[DFT (PBEsol)] KPb₂PCl₂ in P6̄m2, no. 187, under an applied pressure of 2 GPa (remark: without LO-TO splitting): highest zone-center phonon = 250 cm⁻¹
[DFT-LDA] MoO₃-II (remark: without LO-TO splitting): highest zone-center phonon = 1037 cm⁻¹; vs measured: MoO3 (orthorhombic alpha, Pnma): highest zone-centre phonon 994 cm⁻¹ (powder, micro-Raman)
[PBE+D3(BJ)] CdSnO₃ in R32, no. 155 (remark: without LO-TO splitting): highest zone-center phonon = 605 cm⁻¹
[DFT (PBE)] Mg2SSe in R3m (remark: without LO-TO splitting): highest zone-center phonon = 365 cm⁻¹
[PET-OMat-S+D3(BJ) (machine-learned potential)] Cd₅S₂Se₂Te in R3m, no. 160 (remark: without LO-TO splitting): highest zone-center phonon = 283 cm⁻¹
[MACE-MPA-0 (machine-learned potential)] Ti₄GeC₃ in P4̄3m, no. 215 (remark: without LO-TO splitting): highest zone-center phonon = 489 cm⁻¹
[DFT (PBE)] ordered Hf₀.₂₅Zr₀.₇₅S₂ in P4̄2m, no. 111 (remark: without LO-TO splitting): highest zone-center phonon = 374 cm⁻¹
[DFT-LDA] YHg in Pm3̄m, no. 221 (remark: without LO-TO splitting): highest zone-center phonon = 106 cm⁻¹
[PET-MAD-S 1.6 (machine-learned potential)] ThPt₂Si₂ in I4/mmm, no. 139, under biaxial strain of -3.6% in the (100) plane, other dimensions fixed (remark: without LO-TO splitting): highest zone-center phonon = 520 cm⁻¹
[MACE-MPA-0 (machine-learned potential)] Pb₂ZrTiO₆ in Pmm2, no. 25 (remark: without LO-TO splitting): highest zone-center phonon = 739 cm⁻¹
[DFT (PBE)] CaPd₂P₂ in I4/mmm, no. 139 (remark: without LO-TO splitting): highest zone-center phonon = 430 cm⁻¹
[PET-OMAD-S (machine-learned potential)] Y₂ScAlN₄ in P4mm, no. 99 (remark: without LO-TO splitting): highest zone-center phonon = 784 cm⁻¹
[MACE-MPA-0 (machine-learned potential)] Ta₂Nb₄C₃ in Cm, no. 8 (remark: without LO-TO splitting): highest zone-center phonon = 593 cm⁻¹
[r2SCAN+D3(BJ)-ATM] ScBN₂ in R3̄m, no. 166 (remark: without LO-TO splitting): highest zone-center phonon = 760 cm⁻¹
[PET-OMAD-S (machine-learned potential)] stannite Cu₂CdSnSe₄, (001) plane strained biaxially by -2.4% (remark: without LO-TO splitting): highest zone-center phonon = 227 cm⁻¹
[LAK] ordered GaP₀.₅Sb₀.₅ in P4̄m2, no. 115 (remark: doubtful: the result may have an error that comes from the set-up or the analysis; without LO-TO splitting): highest zone-center phonon = 340 cm⁻¹
[PBE+D3(BJ)] CdI2-type HfSe₂, under biaxial strain of +1.5% in the (0001) plane, other dimensions fixed (remark: without LO-TO splitting): highest zone-center phonon = 213 cm⁻¹
[PBE+D3(BJ)] SnPtS₄ in P2/m, no. 10, under biaxial strain of +1% in the (100) plane, other dimensions fixed (remark: without LO-TO splitting): highest zone-center phonon = 327 cm⁻¹
[r2SCAN+D3(BJ)-ATM] K₂S₃ in Cmc2₁, no. 36, (001) plane strained biaxially by +3% (remark: without LO-TO splitting): highest zone-center phonon = 460 cm⁻¹
[GFN1-xTB (tight binding)] ordered Sn₀.₃Ge₀.₄Si₀.₃ in Cm, no. 8 (remark: without LO-TO splitting): highest zone-center phonon = 397 cm⁻¹
[r2SCAN meta-GGA] Mg₃P₂ in Pn3̄m, no. 224, (111) plane strained biaxially by +1.5% (remark: without LO-TO splitting): highest zone-center phonon = 387 cm⁻¹
[Stillinger-Weber (force field)] ordered Cd₀.₅Zn₀.₅Se in P3m1, no. 156, (0001) plane strained biaxially by -0.5% (remark: without LO-TO splitting): highest zone-center phonon = 320 cm⁻¹
[MACE-MPA-0 (machine-learned potential)] RbKPtI₆ in F4̄3m, no. 216 (remark: without LO-TO splitting): highest zone-center phonon = 174 cm⁻¹
[DFT (PBEsol)] LiAuF₆ in R3̄, no. 148, (0001) plane strained biaxially by +1.6% (remark: without LO-TO splitting): highest zone-center phonon = 613 cm⁻¹
[DFT (PBE)] GaAlN2 in P3m1, +0.75% biaxial strain in the (0001) plane (remark: without LO-TO splitting): highest zone-center phonon = 679 cm⁻¹
[DFT (PBEsol)] Au₃Bi₂ in P3̄m1, no. 164 (remark: without LO-TO splitting): highest zone-center phonon = 141 cm⁻¹
[SevenNet-0 (machine-learned potential)] InCuO in C2/m, no. 12 (remark: without LO-TO splitting): highest zone-center phonon = 661 cm⁻¹
[MACE-MPA-0 (machine-learned potential)] Hf₃Zr₄In in Pmm2, no. 25 (remark: without LO-TO splitting): highest zone-center phonon = 127 cm⁻¹
[PBE+D3(BJ)] WMoS4 in P-3m1, -0.5% biaxial strain in the (0001) plane (remark: without LO-TO splitting): highest zone-center phonon = 470 cm⁻¹
[SevenNet-0 (machine-learned potential)] Cd₂Hg₂SeTe₃ in Pm, no. 6 (remark: without LO-TO splitting): highest zone-center phonon = 147 cm⁻¹
[rigid-ion Morse (force field)] Ca₂GeO₄ in P2₁/c, no. 14 (remark: without LO-TO splitting): highest zone-center phonon = 877 cm⁻¹
[PBE+D3(BJ)] CaCdBr₄ in C2/m, no. 12 (remark: without LO-TO splitting): highest zone-center phonon = 220 cm⁻¹